We ran DFT-HSE06 on ordered Zr0.5Ti0.5O2 in P21, no. 4 and found that its calculated smallest direct gap is 4.148 eV. When Zr0.5Ti0.5O2 (alloy, Pbcn) is measured, the band gap is 3.65 eV (diffuse reflectance at room temperature).
We ran DFT-HSE06 on a freestanding sheet of ordered BiSbSe0.5Te2.5 in P2/m, no. 10 (1 monolayer) and found that its calculated smallest direct gap is 1.378 eV.
We ran PBE0 on ordered Al0.5Ga0.5N(100) surface in P-4m2, no. 115 (slab thickness = 4.7 Å) and found that its calculated smallest direct gap is 3.444 eV.
We ran revPBE+D3(BJ) on Li2SnN2(11-20) surface in P-3m1, no. 164 (slab thickness = 9.8 Å) and found that its calculated smallest direct gap is 0.838 eV.
We ran AM05 on wurtzite AlN in P63mc, no. 186 and found that its calculated smallest direct gap is 4.039 eV. In the lab, AlN (P63mc) shows a band gap of 6.2 eV (2H, 300 K).
We ran DFT-r2SCAN on CuPt-ordered Ga0.5Al0.5As(11-20) surface (slab thickness = 8.1 Å) and found that its calculated smallest direct gap is 1.762 eV.
When the (10-10) surface of wurtzite GaP in P63mc (13.4 Å film) is calculated with HSE06@PBE, the calculated smallest direct gap is 2.228 eV. Experimentally, GaP (P63mc) has a band gap of 2.19 eV (nanostructure, film, 10 K, photoluminescence excitation).
We ran HSE03 on GeSiN2O(010) surface in Cm, no. 8 (slab thickness = 9.0 Å) and found that its calculated smallest direct gap is 2.902 eV.
When ordered Hf0.5Zr0.5O2(010) surface in P21/m, no. 11 (slab thickness = 7.2 Å) is calculated with HSE06@PBE, the calculated smallest direct gap is 5.574 eV.
We ran DFT-r2SCAN on ordered Sn0.5Ge0.5Te in Cm, no. 8 and found that its calculated smallest direct gap is 0.313 eV.
We ran PBE+D3(BJ) on the (110) surface of zinc-blende MgSe in F-43m (8.4 Å film) and found that its calculated smallest direct gap is 2.818 eV. Experiment gives bulk MgSe (zinc blende, F-43m) a band gap of 4.05 eV (300 K).
When TlGaPAs(11-20) surface in R3m, no. 160 (slab thickness = 4.1 Å) is calculated with DFT-HSE06, the calculated smallest direct gap is 2.117 eV.
When a (001) thin film of NiP2 (slab thickness of about 14 Å) is calculated with DFT-r2SCAN (remark: doubtful: the gap is so narrow that the bands may be crossed or inverted), the calculated smallest direct gap is 0.061 eV.
We ran DFT-PBE on a freestanding sheet of ordered MoS1.5Se0.5 in Cm, no. 8 (2 monolayers) and found that its calculated smallest direct gap is 1.204 eV.
We ran HSE06@PBE on a sheet of Ge2SSe in P21/m (1 layer) and found that its calculated smallest direct gap is 1.945 eV. Measurements on bulk Ge2SSe (alloy, Pnma) find a smallest direct gap of 1.38 eV (polarised absorption and photoreflectance).
We ran r²SCAN+D3(BJ) on a freestanding sheet of CdI2-type SnSe2 (1 monolayer) and found that its calculated smallest direct gap is 1.459 eV. Experiment gives bulk SnSe2 (CdI2 type, P-3m1) a smallest direct gap of 1.97 eV (single crystal, 77 K, allowed direct transitions, optical absorption edge).
When BN in Fmm2 is calculated with rev-vdW-DF2, the calculated smallest direct gap is 4.497 eV. Experimentally, BN (hexagonal (h-BN), P63/mmc) has a smallest direct gap of 6.45 eV (film, doped, 300 K, photocurrent excitation spectroscopy).
We ran DFT-PBE on a (110) thin film of LiCl (ca. 7 Å thick, outermost lithium exchanged for copper) and found that its calculated smallest direct gap is 1.228 eV.
When a sheet of Sb2SeTe2 in R3m (1 layer) is calculated with PBE+D4, the calculated smallest direct gap is 0.956 eV. In the lab, bulk Sb2SeTe2 (alloy, R-3m) shows a band gap of 0.24 eV (300 K, infrared transmission).
When the (110) surface of vacancy-ordered double perovskite Cs2PtBr6 in Fm-3m (15.0 Å film) is calculated with PBE0@PBE, the calculated smallest direct gap is 3.103 eV. In experiments on bulk Cs2PtBr6 (Fm-3m), the optical gap is 1.88 eV (powder).
When GeTiO4 in Cmmm is calculated with DFT-PBEsol, the calculated smallest direct gap is 1.161 eV.
When ordered Cd0.2Zn0.8S(11-20) surface in R3m, no. 160 (slab thickness = 3.8 Å) is calculated with DFT-PBE, the calculated smallest direct gap is 3.029 eV. Experiment gives Cd0.2Zn0.8S (alloy, F-43m) a band gap of 3.25 eV (film, 190 nm, optical absorption).
When a (110) thin film of InN (ca. 11 Å thick, outermost indium exchanged for gallium) is calculated with DFT-PBEsol, the calculated smallest direct gap is 0.410 eV.
We ran DFT-PBEsol on ordered Sn0.25Si0.75(100) surface in Pmma, no. 51 (H-terminated 5.9 Å slab) and found that its calculated smallest direct gap is 1.170 eV.